Compound & Symmetry & System & Functional & Remark & Result & observed \\
\hline
InPt₂Ba₅ & Fmmm & zinc substituting for indium, 1 in 4 & HSE06 & - & density of states within about 0.4 eV of the Fermi energy 0.631 states/eV per atom & - \\
AuPd₃Ca₂Si₄ & P4̄m2 & copper substituting for gold, 1 in 4 & HSE06 & - & density of states within about 0.4 eV of the Fermi energy 0.377 states/eV per atom & - \\
Al₃Ga₃N₄As₂ & P3m1 & germanium substituting for aluminum (next to 3 N), 1 in 9 & r²SCAN & - & density of states within about 0.4 eV of the Fermi energy 0.077 states/eV per atom & - \\
NiS₆F₂ & C2/m & - & rVV10 & not the ground state & highest spin magnetic moment among all atomic sites 1.541 μB & - \\
Zr2WTiTe8 & P-1 & Ta substituting for Zr, 1 in 6 & r2SCAN+rVV10 & - & density of states within about 0.4 eV of the Fermi energy 0.472 states/eV per atom & - \\
Y₅BSe₄ & I4/m & neutral vacant boron site, 40-atom cell & r²SCAN & - & average outward displacement of the defect's nearest neighbors 0.260 angstrom; maximum host-atom displacement 0.264 angstrom & - \\
Mg2LaPt2 & I4/mmm & (100) surface, 4.1 Å film & r2SCAN+SOC & doubtful: it includes the strain energy of another functional's geometry & γ_surf 1.14 J m-2 & - \\
CrHf₂Si₂ & P4/mbm & (100) facet, 9.6 Å film & HSE06 & doubtful: it includes the strain energy of another functional's geometry & γ_surf 1.65 J m-2 & - \\
HgCd₆SeTe₆ & R3m & antimony substituting for tellurium (site 4 of 6), 1 in 18 & HSE06 & doubtful: it includes the strain energy of another functional's geometry & substitution energy 1.42 eV & - \\
Al₅CoMn₄ & P4/mmm & (110) facet, 3.9 Å film & GGA-PBEsol & - & calculated energy gap 0.00 eV & - \\
Ni2In-type CoMnGe & - & - & r²SCAN & - & density of states within about 0.4 eV of the Fermi energy 0.451 states/eV per atom; spin polarization P close to the Fermi level -11.97 %; highest spin magnetic moment among all atomic sites 3.666 μB & ordered moment 2.4 μB (hexagonal Ni2In-type, for Mn, NMR) \\
ordered Mg₀.₅Zn₀.₅Te & Pna2₁ & (010) facet, 4.4 Å film & r2SCAN+D3(BJ)-ATM & - & electron affinity (EA) 2.69 eV & - \\
Au₄Pt & I4/m & neutral platinum interstitial, 30-atom cell & GGA-PBEsol & - & density of states within about 0.4 eV of the Fermi energy 0.429 states/eV per atom & - \\
CrMo₄Ta₃ & P4/mmm & - & SevenNet-0 (machine-learned potential) & - & min. optical phonon freq. at Γ (imag. as negative) 47.66 1/cm & - \\
V2Sn & I4/mmm & (100) surface, 4.8 Å film & mBEEF & - & density of states within about 0.2 eV of the Fermi energy 0.880 states/eV per atom & - \\
CrKSeTe & R3m & - & PBEsol+DMFT & - & calculated energy gap 0.81 eV & - \\
AlMg₃Sr₄ & P4/mmm & (110) facet, 5.7 Å film & HSE06 & - & calculated energy gap 0.00 eV & - \\
SnSr₄P & P4/mmm & (101) facet, 17.4 Å film & HSE12 & - & workfunction 1.96 eV & - \\
CaSnO3 & Pnma & Fe substituting for Sn, 1 in 8 & GGA-PBEsol & - & M_tot per cell 4 μB; highest spin magnetic moment among all atomic sites 3.050 μB & - \\
GaCu₃TiTa & Amm2 & - & r²SCAN & - & calculated density 9.600 g/cm³; average nearest-neighbor distance ⟨d_NN⟩ 2.671 angstrom; mean Ti–neighbor distance (12 nearest neighbors) 2.705 angstrom; mean Ta–neighbor distance (12 nearest neighbors) 2.716 angstrom & - \\
HfY₄N₅ & I4/m & sulfur substituting for nitrogen (next to 2 Hf and 4 Y), 1 in 15 & r2SCAN+rVV10 & - & substitution energy 0.87 eV & - \\
GaNi₂Y₂ & Immm & (100) facet, 4.1 Å film & vdW-DF-cx & - & workfunction 2.81 eV & - \\
RuO₂ & Pa3̄ & silicon substituting for oxygen, 3.12% Si & HISS & - & density of states within about 0.4 eV of the Fermi energy 0.193 states/eV per atom & - \\
Pt₃RhSr₂Si₄ & P4̄m2 & neutral vacant platinum site (4-fold site), 30-atom cell & r²SCAN & - & average outward displacement of the defect's nearest neighbors -0.065 angstrom; maximum host-atom displacement 0.115 angstrom & - \\
InIr₂Mg & Fm3̄m & neutral vacant indium site, 32-atom cell & HSE06 & - & density of states within about 0.4 eV of the Fermi energy 0.322 states/eV per atom & - \\
In2Al5P5As2 & R3m & neutral P interstitial, 42-atom cell & MVS & - & calculated largest spacing between adjacent energy levels near the Fermi level 0.790 eV; calculated ε(lowest unoccupied) − ε(highest occupied) 0.000 eV & - \\
MoW₂ZrSe₅S₃ & Pm & - & GFN1-xTB (tight binding) & doubtful: it relaxed to a cell whose proportions differ from the given one's by over 8% & density of states within about 0.4 eV of the Fermi energy 0.344 states/eV per atom; ΔH_mix relative to ZrW₂MoS₈ (Pmm2) and ZrW₂MoSe₈ (Pmm2) 5.358 meV/atom & - \\
NbN & I4₁md & (110) facet, 7.1 Å film & GGA-PBEsol & - & electron affinity (EA) 2.74 eV & - \\
Zr₆HfC₂N₅ & Imm2 & - & HSE06 & - & density of states within about 0.4 eV of the Fermi energy 0.237 states/eV per atom & - \\
MoTa₂S₅Se & Cm & 2D sheet, 2 layers & HSE06+D3(BJ) & - & density of states within about 0.2 eV of the Fermi energy 0.473 states/eV per atom & - \\
Al₂CrHf₃C₂ & P3m1 & neutral vacant aluminum site (12-fold site), 32-atom cell, from the pure elements & GGA-PBEsol & - & E_f 2.95 eV & - \\
Ba2SrGa & P4/mmm & (110) surface, 8.7 Å film & GGA-PBEsol & - & density of states within about 0.2 eV of the Fermi energy 1.082 states/eV per atom & - \\